[revPBE] GeO4Si (P21/c): calculated smallest direct gap = 3.065 eV
[HSE06@PBE] B-tantalum pentoxide, +1.5% (010) biaxial strain: calculated smallest direct gap = 5.080 eV; vs lab value: unstrained Ta2O5 (Amm2): band gap 4.0 eV (powder, diffuse reflectance)
[hybrid DFT (HSE06)] Al6MoO12 (R-3), +3.38% shear strain between [11-20] and [1-100]: calculated smallest direct gap = 3.719 eV
[hybrid DFT (HSE06)] CdHgSeTe (R3m), at the lattice parameters of HgZnSeTe: calculated smallest direct gap = 0.561 eV
[hybrid DFT (HSE06)] Cl2LaP2Ta (R-3m): calculated smallest direct gap = 0.319 eV
[DFT-PBEsol] MgZnSiGeO6 (R3), -1.5% biaxial strain in the (0001) plane: calculated smallest direct gap = 3.607 eV
[HSEsol] wurtzite AlN (P63mc), -2.4% biaxial strain in the (10-10) plane: calculated smallest direct gap = 5.500 eV; vs lab value: unstrained AlN (2H, P63mc): band gap 6.2 eV (300 K)
[HSE06@PBE] CdSO4 (Cmcm), on the lattice of CaSO4: calculated smallest direct gap = 5.281 eV
[HSE06@PBE] GeN8Si5 (Pm), +4.5% [010]/[001] shear strain: calculated smallest direct gap = 5.777 eV
[DFT (r2SCAN)] anatase hafnium oxide (I41/amd): calculated smallest direct gap = 4.900 eV; vs lab value: HfO2 (monoclinic, P21/c): smallest direct gap 5.61 eV (powder, 300 K, diffuse reflectance)
[B3LYP] indium monoselenide (InSe) (R3m), -0.75% (0001) biaxial strain: calculated smallest direct gap = 1.405 eV; vs lab value: unstrained InSe (rhombohedral, R3m): smallest direct gap 1.35 eV
[HSE06@PBE] aluminum tantalate (AlTaO4) (C2/m), +4.5% strain along the [010] axis, no transverse cell relaxation: calculated smallest direct gap = 6.026 eV
[DFT-PBE] CsLiO6Ta2 (Amm2): calculated smallest direct gap = 3.198 eV
[HSE06@PBE] dolomite-type MgCdC2O6 (R-3), -0.5% biaxial strain in the (0001) plane: calculated smallest direct gap = 6.173 eV
[HSE06@PBE] Mo3S5Se3W (Pm), +3% strain along the [010] axis, no transverse cell relaxation: calculated smallest direct gap = 1.815 eV
[r2SCAN+D3(BJ)] bismuth sulfide (Bi2S3) (R-3m), ε_[11-20] = +2%, uniaxial: calculated smallest direct gap = 0.750 eV; vs lab value: Bi2S3 (Pnma): smallest direct gap 1.7 eV (electrodeposited film)